Benchmark for Y3Os8B6 (Fmmm)

Band gap: calculated: PBE 0.00 eV; r²SCAN+rVV10 0.00 eV; r²SCAN 0.00 eV | lab: 0 eV (a metal, no gap)